* ordered CdS₀.₂Se₀.₈ (space group Imm2): r2SCAN+D3(BJ)-ATM calculated largest energy gap near the Fermi level 1.087 eV, calculated energy of the lowest unoccupied state relative to the highest occupied state 1.087 eV
* CdI2-type MgI2 (space group P-3m1), S substituting for I, 1 in 18: LAK calculated largest energy gap near the Fermi level 3.507 eV, calculated energy of the lowest unoccupied state relative to the highest occupied state 0.758 eV
* GeSi₂N₄ (space group P2₁/m): DFT-HSE06 calculated largest energy gap near the Fermi level 5.141 eV, calculated energy of the lowest unoccupied state relative to the highest occupied state 5.141 eV
* ordered Sn₀.₅Ge₁.₅SiN₄ (space group Pm), neutral vacant N site (site 8 of 8), supercell size: 28 atoms: DFT-r2SCAN (remark: doubtful) calculated largest energy gap near the Fermi level 0.980 eV
* Li₃Ag₃Cl₅Br (space group P3m1), Cu dopant on an Ag site (site 1 of 3), site fraction 1/9: DFT-PBEsol calculated largest energy gap near the Fermi level 0.959 eV, calculated energy of the lowest unoccupied state relative to the highest occupied state 0.959 eV
* ordered Mo₀.₅W₀.₅S₂ (space group P6̄m2), Al dopant on a W site, +1.6% biaxial strain in the (0001) plane, 1/4 doping: rev-vdW-DF2 calculated largest energy gap near the Fermi level 0.310 eV, calculated energy of the lowest unoccupied state relative to the highest occupied state 0.000 eV [experiment: undoped Mo0.5W0.5S2 (alloy, P63/mmc): band gap 1.4 eV (photoluminescence at ambient conditions)]
* P, Sb substitutional in a sheet, +0.8% in-plane biaxial strain, 12.5% Sb doping: DFT-r2SCAN calculated largest energy gap near the Fermi level 1.024 eV, calculated energy of the lowest unoccupied state relative to the highest occupied state 1.024 eV
* B2PN (space group P-4m2): GFN1-xTB (tight binding) calculated largest energy gap near the Fermi level 2.771 eV, calculated energy of the lowest unoccupied state relative to the highest occupied state 2.771 eV